Calculated properties

* Ba2Au2Sn(100) surface in Immm, 9.5 Å film: HSE calculated band gap 0.00 eV
* Ti4Fe2Ir4Pd2ZnGa3 in Fmm2: MACE-MPA-0 (machine-learned potential) shear modulus (Hill average) 55.03 GPa, Young's modulus (Hill average) 150.2 GPa, highest zone-centre vibration of the computed cell 264.6 cm⁻¹, energy of mixing from Ti2FeIr2PdZn2 and Ti2FeIr2PdGa2 in the P-4m2 structure -4.126 meV/atom, Poisson's ratio (Hill average) 0.365, longitudinal speed of sound in a polycrystal 4.755 km/s
* wolframite-type scandium orthoniobate(010) surface, 5.7 Å film: r²SCAN ionization energy 8.10 eV
* LaZn2In in Pmma, (001) surface, 23.0 Å film: GGA-PBEsol work function 3.56 eV
* Mg3Cd2Zn3O8 in P3m1, neutral Mg vacancy (site 1 of 3), 48-atom cell: r²SCAN net spin moment of the cell 2 μB, largest spin moment on one atom 0.314 μB
* orthorhombic copper metagermanate: r²SCAN+D3(BJ) (remark: not the ground state) volume 11.7 Å³/atom; vs observed: volume 11.98 Å³/atom (diffraction)
* Al2GeSe in Pmmm: r²SCAN bulk modulus 74 GPa
* InGaB2As3Sb in P1: MACE-MPA-0 (machine-learned potential) shear modulus (Hill average) 23.98 GPa, Young's modulus (Hill average) 63.86 GPa, highest zone-centre vibration of the computed cell 394.8 cm⁻¹, energy of mixing from In2B2As3Sb and Ga2B2As3Sb in the Cm structure 13.30 meV/atom, Poisson's ratio (Hill average) 0.331, Vickers hardness (empirical estimate) 3.621 GPa
* ScPd5As in P4/mmm: LDA density of states within about 0.4 eV of the Fermi level 0.254 states/eV per atom
* lead hafnium oxide (PbHfO3) in C2/m, (110) slab, 3.7 Å film: GGA-PBEsol electron affinity 2.03 eV
* TiPtNiZn in I-4m2: r²SCAN+SOC density of states within about 0.4 eV of the Fermi level 0.571 states/eV per atom
* Ca2PbSnO6, (010)-oriented film, about 12 Å thick (on the ordered crystal's own axes), with Se for the outermost O: GGA-PBEsol ionization energy 6.33 eV
* ordered Ba1.5Sr0.5Bi2O5 in Pmc2_1: HSE (remark: doubtful: it includes the strain energy of another functional's geometry) energy of mixing from Sr2Bi2O5 and Ba2Bi2O5 in the Pnma structure 2.680 meV/atom
* RbLi2InCl6(11-20) surface in R-3, 6.4 Å film: r²SCAN surface energy 0.19 J/m2
* Al6As5Se in C2/m: MACE-MPA-0 (machine-learned potential) bulk modulus 80 GPa
* LiAg3Ru2O6(010) surface in C2/m, 8.9 Å film: GGA-PBEsol surface energy 1.36 J/m2
* V2AlC MAX phase in P63/mmc, Pd substituting for Al, 1 in 8: LDA (remark: doubtful: it includes the strain energy of another functional's geometry) substitution energy 0.30 eV
* Ta2Sn3S2Se8 in P3m1, P substituting for S (next to 3 Ta), 1 in 6: r²SCAN+SOC density of states within about 0.4 eV of the Fermi level 0.294 states/eV per atom
* CrNi5(110) surface in P4/mmm, 5.2 Å film: PBEsol+SOC (remark: doubtful) surface energy 2.76 J/m2
* Be6NiZn(11-20) surface in R-3m, 5.5 Å film: SG4 density of states within about 0.2 eV of the Fermi level 0.374 states/eV per atom
* NiAu2In in P4/mmm, Pt at the Au position, 1 in 16: LDA (remark: doubtful: it includes the strain energy of another functional's geometry) substitution energy -0.52 eV
* Ag5Au3CuSn2 in Cm: r²SCAN+SOC (remark: doubtful: it includes the strain energy of another functional's geometry) energy of formation 0.03 eV/atom
* BeTlCl3(110) surface in C2/m, 6.8 Å film: HSE calculated smallest direct gap 5.578 eV
* 1T-palladium diselenide, neutral Pd-site vacancy, 27-atom cell, Se-rich: r²SCAN+rVV10 defect formation energy 1.63 eV
* HfTaNbC3 in P3m1, Si at the C position (site 5 of 6), 1 in 24: PET-OMat-S (machine-learned potential) substitution energy 2.53 eV
* GeSiC3 in Imm2: MVS density of states within about 0.4 eV of the Fermi level 0.078 states/eV per atom
* Cu3Au-type CrPt3, Al at the Cr position, 1 in 8: r²SCAN substitution energy -1.53 eV
* NdP in Fm-3m: HSE calculated gap between filled and empty levels 0.000 eV
* Pt7PdGe2Si6 in Pm, neutral Pt-site vacancy (site 3 of 7), 32-atom cell, from the pure elements: GGA-PBEsol defect formation energy 1.41 eV
* Ti2Mo3Si3(010) surface in Ibam, 9.7 Å film: MACE-MPA-0 (machine-learned potential) surface energy 2.59 J/m2
* PdAu3In3Sn3 in P3m1, (11-20) surface, 6.7 Å film: GGA-PBEsol work function 4.37 eV
* BaAg2BSe4 in I-42m, (100) surface, 17.0 Å film: LDA density of states within about 0.2 eV of the Fermi level 0.415 states/eV per atom